β-Sn (I41/amd), +2.4% biaxial strain in the (001) plane / WC / resistivity times mean free path, ρλ (in the basal plane) 7.635 10⁻¹⁶ Ω m² / resistivity times mean free path, ρλ (along c) 9.183 10⁻¹⁶ Ω m² / mean in-plane stress, positive in tension 1.951 GPa
HfTiN2 (No. 187), same cell size and shape as HfZrN2 / PBEsol / resistivity at 300 K 35.9 μΩ cm
rock-salt CaS (Fm-3m), +2.4% biaxial strain in the (001) plane / PBEsol on HSE06 bands with spin–orbit coupling / electron mobility at 300 K (mean over directions) 64.66 cm²/(V s) / electron mobility at 300 K (in the strained plane, on average) 68.96 cm²/(V s) / electron mobility at 300 K (normal to the strained plane) 56.06 cm²/(V s)
TaSbS2 (No. 187) / r2SCAN / formation energy -0.85 eV per atom
luzonite Ga3AlAs4 (P-43m) / GW (G0W0 from PBEsol) / calculated smallest direct gap 1.562 eV [observed: Ga0.75Al0.25As (alloy, F-43m): band gap = 1.81 eV (film, 300 K, direct, reflectivity)]
ScInN2 (No. 166) / LDA / mean electron effective mass 0.40 electron masses
CaAlSiH (P3m1), -1% biaxial strain in the (0001) plane / PBEsol on HSE06 bands with spin–orbit coupling (remark: doubtful) / electron mobility at 300 K (mean over directions) 140.8 cm²/(V s) / electron mobility at 300 K (in the strained plane, on average) 193.7 cm²/(V s) / electron mobility at 300 K (normal to the strained plane) 35.03 cm²/(V s)
YTiGe (No. 129) / r2SCAN / Drude plasma energy (mean over directions) 2.519 eV / Drude plasma energy (in the basal plane) 2.786 eV / Drude plasma energy (along c) 1.875 eV / resistivity times mean free path, ρλ (mean over directions) 21.29 10⁻¹⁶ Ω m² / resistivity times mean free path, ρλ (in the basal plane) 17.62 10⁻¹⁶ Ω m² / resistivity times mean free path, ρλ (along c) 36.52 10⁻¹⁶ Ω m²
rock-salt YBi (Fm-3m) / PBEsol (remark: doubtful: the k-mesh, or the interpolation on it, may be too coarse) / mean linear thermal expansion coefficient at 300 K 11.34 10⁻⁶/K / mean Grüneisen parameter at 300 K 1.525
w-BN (P63mc), +1.5% shear strain between [11-20] and [0001] / HSE06 / calculated smallest direct gap 9.947 eV [observed: BN (hexagonal (layered), P63/mmc): smallest direct gap = 6.42 eV (film, 300 K, photocurrent excitation spectroscopy)]
In2NP (P-4m2) / TPSS / volume 20.6 Å³ per atom
half-Heusler TiNiGe (No. 216), pressurized to 6 GPa / r2SCAN / hole mass (harmonic mean over directions) 0.802 m_e
TaNbN2 (No. 123) / LDA / volume 10.5 Å³ per atom
MoZrN2 (No. 129) / r2SCAN / volume 11.0 Å³ per atom
Ti2TaRu3 (No. 123) / PBEsol / resistivity at 300 K 28.4 μΩ cm
LiCuO2 (No. 12) / PET-OMAD-S (machine-learned potential) / mean lattice thermal conductivity at 300 K 13.45 W/(m K) / mean lattice thermal conductivity at 300 K with a single isotope of each element 13.60 W/(m K)